First-principles data

SnCaHf$_2$O$_6$ in Amm2 by SevenNet-0+D3(BJ) (machine-learned potential) => atomic volume 14.0 A^3/atom
ZrNb4N5 in I4/mmm by DFT (LDA) => atomic volume 10.6 A^3/atom
YSc6AlN8 in Pmm2 by DFT (PBE) => atomic volume 11.6 A^3/atom
La$_4$Hf$_3$O$_{12}$ in R$\bar{3}$ by DFT (PBEsol) => atomic volume 13.3 A^3/atom
RbNaBeF$_4$ in P6$_3$ by SevenNet-0 (machine-learned potential) => atomic volume 17.1 A^3/atom
L11 PtCu in R$\bar{3}$m by DFT (PBEsol) => atomic volume 13.4 A^3/atom
Rb2GeS3 in C2/m, -0.5% biaxial strain in the (100) plane by DFT (PBE) => atomic volume 32.0 A^3/atom [experimental value: unstrained Rb2GeS3 (C2/m): volume = 30.40 Å³/atom (296 K, diffraction)]
HfNbTiN3 in Imm2 by SevenNet-0 (machine-learned potential) => atomic volume 10.9 A^3/atom
ordered Si$_{0.25}$Ge$_{0.75}$ in P$\bar{4}$m2, -1% (001) biaxial strain by Tersoff (force field) => atomic volume 21.7 A^3/atom
Fe$_3$Co$_2$Pd$_5$ in C2/m, +1.6% (100) biaxial strain by EAM (force field) => atomic volume 13.5 A^3/atom
RbAgGeF$_6$ in P3m1 by DFT (PBE) => atomic volume 17.2 A^3/atom
Rb$_3$Bi$_2$ in C2/c by DFT (PBE) => atomic volume 48.8 A^3/atom
SnOS in P213, +2% uniaxial strain along [110] by DFT (LDA) => atomic volume 15.4 A^3/atom
Ti$_2$W$_3$ in Fmmm by PBE+D3(BJ) => atomic volume 15.7 A^3/atom
Bi$_2$S$_3$ in Pnma, ε_[010] = -1%, uniaxial by PET-MAD-S 1.6+D3(BJ) (machine-learned potential) => atomic volume 24.9 A^3/atom [experimental value: unstrained Bi2S3 (Pnma): volume = 25.11 Å³/atom (diffraction)]
RuAsP in Pmn2$_1$ by DFT (PBEsol) => atomic volume 15.4 A^3/atom
Zr$_5$C$_2$N$_3$ in R$\bar{3}$m, -3% (0001) biaxial strain by PET-OMAD-S (machine-learned potential) => atomic volume 11.7 A^3/atom
ordered GeS$_{0.25}$Se$_{0.5}$Te$_{0.25}$ in Pm, ε_[100] = -1.5%, uniaxial by rev-vdW-DF2 => atomic volume 24.1 A^3/atom
cubic SrF$_2$, +1% (110) biaxial strain by PET-OMat-S (machine-learned potential) => atomic volume 17.0 A^3/atom [experimental value: unstrained SrF2 (Fm-3m): volume = 15.54 Å³/atom (diffraction)]
SrPbTi$_2$O$_6$ in I4mm, ε_[100] = +1.5%, uniaxial by PET-MAD-S 1.6+D3(BJ) (machine-learned potential) => atomic volume 12.1 A^3/atom
TiSi5C6 in P3m1 by PET-OMat-S (machine-learned potential) => atomic volume 11.0 A^3/atom
L10 CoPt in P4/mmm by vdW-DF => atomic volume 14.2 A^3/atom [experimental value: volume = 13.34 Å³/atom (diffraction)]
TaMo in R$\bar{3}$m, +4.5% (0001) biaxial strain by DFT (r2SCAN) => atomic volume 17.6 A^3/atom
MgAgZn$_2$ in Fm$\bar{3}$m, at a pressure of 12 GPa by PBE+D3(BJ) => atomic volume 14.3 A^3/atom
Mg$_6$AuPd in P4/mmm by EAM (force field) => atomic volume 20.4 A^3/atom
ordered SnZr$_{0.5}$Ti$_{0.5}$O$_3$ in Amm2, +1.5% (001) biaxial strain by DFT (r2SCAN) => atomic volume 14.0 A^3/atom
LaSi2TaO8 in I-4m2, at 2.5 GPa by DFT (PBEsol) => atomic volume 11.6 A^3/atom
PbCr4O9 in P2/c by PBE+U => atomic volume 10.9 A^3/atom
InGa$_2$N$_3$ in R3, +1.2% (0001) biaxial strain by SevenNet-0 (machine-learned potential) => atomic volume 13.3 A^3/atom
hexagonal LaCl$_3$, -0.8% (0001) biaxial strain by DFT (PBE) => atomic volume 27.2 A^3/atom
TaNb$_2$VN$_4$ in R3m by revPBE => atomic volume 10.5 A^3/atom
MoFeGa2Ge2 in P-4m2, +0.8% uniaxial strain along [100] by PET-OMat-S (machine-learned potential) => atomic volume 16.1 A^3/atom